Calculations on hexagonal GaP [P6̄m2] with MS-B86bl yield a mean atomic volume of 17.4 Å3/atom. Measurements on GaP (F-43m) find a volume of 20.24 Å³/atom (diffraction).